Computed values

SnCdPb6Se8 (space group No. 10) by r2SCAN (remark: doubtful) -> mean electron effective mass 0.15 m_e
In2MgSe2Te2 (space group No. 5) by SCAN -> formation energy -0.71 eV/atom
Cd3ZnTe4 (space group No. 221) by r2SCAN -> volume 27.1 Å³/atom
ZrHf2Sr2O8 (space group No. 12), constrained to the Ba2Hf2ZrO8 lattice by HSE06 -> calculated smallest direct gap 5.861 eV
Hg3SSe2 (space group No. 156), -1% uniaxial strain parallel to [0001] by r2SCAN -> volume 28.4 Å³/atom
Ni3Fe4Co2 (space group No. 12) by EAM (force field) -> volume 11.3 Å³/atom
SnSi3O8 (space group No. 5) by LDA (remark: doubtful: it includes the strain energy of another functional's geometry) -> formation energy -2.65 eV/atom
C12H18Cd2Cl4N6S2 (space group No. 2) by r2SCAN+D3(BJ) -> bulk modulus 14 GPa
Sn4SSe3 (space group No. 65) by PET-OMat-S (machine-learned potential) -> formation energy -0.43 eV/atom
lutetium triiodide (space group No. 176) by HSE06+D3 -> volume 46.7 Å³/atom
Cs2Te5 (space group No. 12) by r2SCAN -> volume 43.7 Å³/atom
Ir5Co (space group Cmmm) by PBEsol+DMFT -> calculated band gap 0.00 eV
AlB2-type titanium diboride (space group No. 191) by r2SCAN -> lattice constant a 3.025 Å, lattice constant c 3.222 Å, density 4.519 g/cm³, mean distance to the nearest neighbour 1.956 Å, shortest distance from Ti to its first shell of neighbours 2.376 Å, longest distance from Ti to its first shell of neighbours 2.376 Å; vs measured: a = 3.03, c = 3.21 Å (AlB2 type), density = 4.5 g/cm³ (pore-free)
niobium hemicarbide (space group No. 164) by PBEsol (remark: doubtful) -> mean Fermi velocity 2.751 10⁵ m/s
NiPd2Ti5Si8 (space group No. 6), -2% biaxial strain parallel to (001) by r2SCAN -> lattice constant a 6.217 Å, lattice constant b 3.620 Å, lattice constant c 9.989 Å, density 5.441 g/cm³, mean distance to the nearest neighbour 2.431 Å, shortest distance from Ni to its first shell of neighbours 2.376 Å
VRh3 (space group Pm-3m), +2.4% biaxial strain in the (111) plane, other dimensions held by HSE06 -> density of states within about 0.2 eV of the Fermi level 0.387 states/eV per atom, mean Fermi velocity 7.104 10⁵ m/s
xenon(II) fluoride (space group No. 225) by r2SCAN+D4 -> volume 20.0 Å³/atom
Ni3Pt2CoFe2 (space group No. 47), -0.75% uniaxial strain parallel to [100] by MACE-MPA-0 (machine-learned potential) -> volume 12.6 Å³/atom
Ba4AsTe2I (space group No. 139) by GW (G0W0 from r2SCAN) -> calculated smallest direct gap 1.750 eV
VWO4 (space group No. 109) by MACE-MPA-0 (machine-learned potential) (remark: doubtful: it relaxed to a cell whose proportions differ from the given one's by over 8%) -> shear modulus (Hill average) 73.82 GPa, Young's modulus (Hill average) 194.2 GPa, elastic constant C11 328.4 GPa, elastic constant C12 51.22 GPa, elastic constant C13 132.0 GPa, elastic constant C33 294.6 GPa
SnPbCd2Br4I4 (space group P-1), +2.25% biaxial strain in the (100) plane by LDA (remark: doubtful) -> hole mass (harmonic mean over directions) 1.325 m_e
C6H18N8O6S2 (space group No. 2), -1.2% biaxial strain parallel to (001) by rVV10 -> volume 8.9 Å³/atom; vs measured: unstrained C6H18N8O6S2 (P-1): volume = 9.19 Å³/atom (100 K, diffraction)
Zn3AuSr4 (space group No. 25), -2% biaxial strain parallel to (001) by PBEsol -> calculated band gap 0.00 eV
NbCu3Te4 (space group No. 121) by HSE06 -> calculated band gap 0.48 eV
Pd4In (space group Imma) by HSE06 -> density of states within about 0.2 eV of the Fermi level 0.427 states/eV per atom
CoTa (space group No. 166) by PBEsol -> net magnetic moment 0.39 μB/atom
C4H5NO3 (space group No. 19), under an applied pressure of 4 GPa by rVV10 (remark: doubtful) -> mean electron effective mass 4.80 m_e
Zn4PbS3Se2 (space group No. 160) by r2SCAN -> formation energy -0.79 eV/atom
GaScYN3 (space group No. 44) by LAK -> volume 12.3 Å³/atom
CsAs4N3O6 (space group No. 191) by WC -> calculated smallest direct gap 3.014 eV
PtHf2Se3Te3 (space group No. 8) by HSE06+D3 -> calculated smallest direct gap 0.871 eV
AlCu3Mn4 (space group No. 71), under an applied pressure of 6 GPa by r2SCAN -> lattice constant a 3.948 Å, lattice constant b 4.002 Å, lattice constant c 11.15 Å, density 8.245 g/cm³, mean distance to the nearest neighbour 2.333 Å, shortest distance from Mn to its first shell of neighbours 2.274 Å